Computed values

## InAlPAs in R3m, (11-20) surface, 4.0 Å film
PBE+rVV10L results
electron affinity: 3.67 eV

## Hf$_2$Zr$_2$CN$_3$ in P$\bar{3}$m1, (11$\bar{2}$0) slab, thickness t = 7.9 Å
PBEsol results
density of states within about 0.2 eV of the Fermi level: 0.559 states/eV per atom

## ZrSnSe$_4$ in P2/m, sheet, 1L
PBE results
density of states within about 0.2 eV of the Fermi level: 0.222 states/eV per atom

## omeiite (OsAs$_2$) in Pnnm, germanium-for-arsenic substitution, 1 of 16 replaced
rev-vdW-DF2 results
remark: doubtful: it includes the strain energy of another functional's geometry
substitution energy: 0.78 eV

## NbN in Amm2, under -1.2% of biaxial strain in the (10-10) plane
r²SCAN results
density of states within about 0.4 eV of the Fermi level: 0.102 states/eV per atom

## ordered In$_{0.8}$Al$_{0.2}$Sb in R3m, (11$\bar{2}$0) slab, thickness t = 9.1 Å
vdW-DF2 results
ionization potential: 4.65 eV

## ordered PtGe$_{0.5}$Si$_{0.5}$ in Pmc2$_1$
PBEsol results
volume: 15.6 Å³ per atom

## Ag$_6$InSn in Pmm2, mercury-for-indium substitution, 1 of 4 replaced
PBE results
lattice constant a: 3.060 Å
lattice constant b: 9.608 Å
lattice constant c: 5.368 Å
mean distance from the doped site to its 12 nearest neighbours: 3.065 Å
change in volume per atom: -0.461 %

## LN in C2/c, (001) slab, thickness t = 19.6 Å
PBEsol results
surface energy: 2.28 J/m²

## ordered In$_{0.5}$Ga$_{0.5}$N in P3m1, neutral vacant nitrogen site (next to 1 Ga and 3 In), +1.5% biaxial strain in the (0001) plane of the ordered structure, 32-atom supercell
PBEsol results
theoretical widest gap near the Fermi level: 0.929 eV
theoretical gap between filled and empty levels: 0.000 eV
measured: In0.5Ga0.5N (alloy, wurtzite, P63mc): band gap 1.75 eV (film, 295 K, optical absorption)

## cubic titanium monocarbide
PW91 results
density of states within about 0.2 eV of the Fermi level: 0.147 states/eV per atom

## wurtzite magnesium telluride in P6$_3$mc, (10$\bar{1}$0) slab, thickness t = 16.0 Å
PBE results
surface energy: 0.29 J/m²

## CoNiGeSi in Pmc2$_1$, (010) slab, thickness t = 5.9 Å
MACE-MPA-0 (machine-learned potential) results
surface energy: 1.93 J/m²

## Na$_6$AuAgO$_4$ in Cmmm
WC results
hole mass (harmonic mean over directions): 4.029 m_e

## ordered TiGa$_{0.5}$Al$_{0.5}$ in Pmmm, (110) slab, thickness t = 6.9 Å
PET-MAD-S 1.6 (machine-learned potential) results
surface energy: 1.84 J/m²

## TaMoO$_4$ in P$\bar{6}$m2, antimony-for-molybdenum substitution, 1 of 4 replaced
rev-vdW-DF2 results
remark: doubtful
density of states within about 0.4 eV of the Fermi level: 0.455 states/eV per atom

## AlAs, (110) film, about 14 Å thick, with P for the outermost As
PBEsol results
mean distance to the nearest neighbour: 2.409 Å
height between the outermost atoms: 12.20 Å
distance from a replaced site to the nearest atom of the rest of the film: 2.354 Å

## Mg$_2$ZnO$_3$ in P$\bar{3}$m1, neutral vacant zinc site, 24-atom supercell
PBEsol results
mean outward shift of the defect site's first shell of neighbours: 0.084 Å
largest shift of a host atom: 0.097 Å

## Heusler FeCo$_2$Ge in Fm$\bar{3}$m
PBE results
theoretical band gap: 0.00 eV

## niobium monophosphide in I4$_1$md, neutral vacant phosphorus site, P-rich chemical potentials, 36 atoms per supercell, biaxial ε$_∥$ = +1% in (001)
AM05 results
remark: doubtful: it includes the strain energy of another functional's geometry
defect formation energy: 4.37 eV

## SiGe in C2/c, (001) surface, 7.2 Å film, hydrogen-capped
r²SCAN results
distance between the film's outermost nuclei other than H: 6.891 Å
shortest distance between two atoms other than H: 2.301 Å

## ScIn2AlN4 in Cm, (010) surface, 6.8 Å film
PBEsol results
surface energy: 1.54 J/m²

## B1 aluminium nitride, (001) slab, thickness t = 22.2 Å
PBEsol results
electron affinity: 1.37 eV
measured: AlN (phase not stated): electron affinity 1.9 eV (clean surface, approximate)

## In2NP in Pmc21, (110) surface, 10.0 Å film
WC results
remark: doubtful: it includes the strain energy of another functional's geometry
surface energy: 0.73 J/m²